First-principles data

Y4O (space group Pm-3m), Lu_{Y} (12-fold site), 1 out of 32; PBEsol; density of states N(E) averaged over approximately E_F ± 0.4 eV 1.111 states/eV per atom
MgLa2SiO6 (space group I4/m); HSE06; a-axis lattice constant 5.359 Å; c 7.636 Å; mass per unit volume 6.455 g/cc; avg. NN distance r_NN 1.960 Å; shortest interatomic contact 1.789 Å
Rb2NiBr5 (space group I4mm), Ba_{Rb}, 1 out of 8; PBEsol+DMFT; largest screened d-shell local moment in the paramagnetic phase 1.589 Bohr magnetons; max. instantaneous d moment 1.734 Bohr magnetons
LaScV2O8 (space group I-4m2); TASK (remark: doubtful); harmonic mean of the directional hole effective masses 1.533 mₑ
BaZn2InSn, (100) film, about 9 Å thick (on the ordered crystal's own axes); PBEsol; calculated VBM–CBM gap 0.00 eV
BaZn2Bi2 (space group P-3m1); r2SCAN; a-axis lattice constant 4.709 Å; c 8.115 Å; mass per unit volume 7.311 g/cc; avg. NN distance r_NN 2.956 Å; shortest interatomic contact 2.809 Å
Cs2AgCl7 (space group I4/mmm), (010) slab, 11.3 Å slab; r2SCAN; CBM depth below vacuum 6.20 eV
iron(III) vanadate (space group I-4m2); PBEsol+DMFT; largest screened d-shell local moment in the paramagnetic phase 4.553 Bohr magnetons; max. instantaneous d moment 4.598 Bohr magnetons
Sc4SiPS2, (100) thin film, film thickness ~10 Å; SOGGA; work function Φ 3.70 eV
Nb4SeS11 (space group Pm); LDA (remark: doubtful: it includes the strain energy of another functional's geometry); formation enthalpy -1.01 eV/atom
Au4CuGa (space group Cmmm), (010) slab, 10.9 Å slab; HSE06; work function Φ 4.91 eV
In3Al4As4Sb3 (space group Cm), neutral In-on-Sb antisite (site 1 of 3), 42-atom cell; r2SCAN0 (remark: doubtful: the moment doesn't fit the electron count, so bands are partly filled on this k-mesh); calculated highest occupied to lowest unoccupied eigenvalue gap 0.000 eV; total spin moment per cell 1 Bohr magnetons; largest atomic spin magnetic moment 0.141 Bohr magnetons
Zn3In2Se6 (space group R3), Hg_{In} (site 2 of 2), 1 out of 6; PBEsol; substitution energy E_sub 1.56 eV
CsReF6 (space group R-3), (11-20) slab, 4.0 Å slab; PBEsol; avg. NN distance r_NN 2.034 Å; film thickness measured between the outermost atomic centers 2.658 Å; shortest interatomic contact 1.875 Å
Pt5S4Se3Te3 (space group P1); r2SCAN+D3(BJ)-ATM+SOC; density of states N(E) averaged over approximately E_F ± 0.4 eV 0.233 states/eV per atom
scheelite-type ScVO4 (space group I41/a); PBEsol+U; mean atomic volume 10.3 Å^3/atom; vs experimental value: ScVO4 (I41/amd): volume = 11.79 Å³/atom (296 K, diffraction)